DFT results

- ordered Hf0.5Ti0.5O2 (P-421m, no. 113), neutral oxygen self-interstitial, relative to the pure elements, supercell of 24 atoms: DFT (PBE) energy of formation 1.4 eV
- antimony trisulfide (Sb2S3) (R-3m, no. 166), chlorine at the sulfur position (3-fold site), sublattice concentration 1/21: rev-vdW-DF2 cell length a 3.964 Å, cell parameter along the c axis 27.26 Å, average nearest-neighbor distance at the 3-coordinate dopant site 2.928 Å, volume change per atom 1.743 %
- Co2ZrSi2 (I4/mmm, no. 139), hafnium at the zirconium position, sublattice concentration 1/5: PET-OMat-S (machine-learned potential) substitutional energy 0.2 eV
- YNi2 (Fd-3m, no. 227): vdW-DF-C09 ΔE_f -0.4 eV/atom
- Ga2Al2As3Sb (R3m, no. 160): PBE+D3(BJ) (remark: doubtful: it includes the strain energy of another functional's geometry) ΔE_f -0.3 eV/atom
- TiMoS4 (P-6m2, no. 187): DFT (LDA) (remark: doubtful) density of states within about 0.4 eV of the Fermi energy 0.239 states/eV per atom
- PbAl2SnO6 (R3, no. 146), neutral aluminum on the lead site, relative to the pure elements, supercell of 40 atoms: SevenNet-0 (machine-learned potential) energy of formation -2.8 eV
- WSSe (P-3m1, no. 164): optB88-vdW calculated minimum direct band gap 1.749 eV; vs measured: WSSe (alloy, P63/mmc): optical gap 1.77 eV (1 layer, micro-photoluminescence peak)
- Co3Si (0001) (P63/mmc, no. 194), d_slab = 7.8 Å: r²SCAN+rVV10 calculated electronic band gap 0.0 eV; vs measured: bulk Co3Si (phase not stated): band gap 0 eV (metallic, no gap)
- In5AlAs6 (P3m1, no. 156), neutral indium monovacancy (site 5 of 5), relative to the pure elements, supercell of 36 atoms: DFT (r2SCAN) (remark: doubtful) energy of formation 3.8 eV
- CdHgSSe (R3m), Au substituting for Cd, 1 in 7: AM05 calculated E_LUMO − E_HOMO 0.000 eV
- theta-alumina (001), d_slab = 22.0 Å: DFT (LDA) calculated electronic band gap 2.7 eV; vs measured: bulk Al2O3 (θ, C2/m): band gap 7.4 eV